Computed values

ordered AlSe₀.₅S₀.₅ in No. 160, 2D form, 1 layer thick / PBE+D3 (remark: doubtful) / ionization energy: 6.1 eV
orthorhombic tantalum(V) nitride(0 0 1) surface, t_film = 15.5 Å / GGA-PBE / ionization energy: 4.8 eV; vs lab value: Ta3N5 (orthorhombic, Cmcm): ionisation energy = 6.2 eV (nanostructure, UPS)